Simulation summary

Crystal & Space group & System & Method & Result & observed \\
\hline
Sn2TlTe3 & P-3m1 & - & r2SCAN+rVV10 & mass per unit volume 7.10 g/cm^3; energy relative to competing phases 6 meV atom⁻¹; atomisation energy per atom 3.10 eV atom⁻¹; density of states at the Fermi energy 0.50 per eV per atom & - \\
(211) Ga6AgNa surface & P4/mmm & - & r2SCAN & γ_surf 0.7 J m⁻² & - \\
CaLu2O4 & Pnma & (001) surface & r2SCAN & γ_surf 1.1 J m⁻² & - \\
Cd3MgS4 & P-43m & - & r2SCAN+rVV10 & lowest zone-center optical phonon frequency 52 1/cm; highest Γ-point phonon frequency including LO–TO splitting 371 1/cm; mean wavenumber of the polar vibrational modes 204 1/cm & - \\
Sc2TeI2 & R-3m & - & r2SCAN+D4 & bulk modulus B 24 GPa & - \\
calcium pyrovanadate (Ca2V2O7) & P-1 & - & r2SCAN & mass per unit volume 3.38 g/cm^3; energy relative to competing phases 20 meV atom⁻¹; atomisation energy per atom 6.03 eV atom⁻¹ & - \\
ilmenite silver antimonate & R-3 & - & r2SCANh & computed min. direct gap 1.65 eV; mass per unit volume 6.72 g/cm^3; energy relative to competing phases 24 meV atom⁻¹ & AgSbO3 (Fd-3m): band gap 2.3 eV (powder, spectroscopic ellipsometry) \\
V2Cr2MgS8 & Imm2 & - & r2SCAN & formation energy -1.1 eV atom⁻¹ & - \\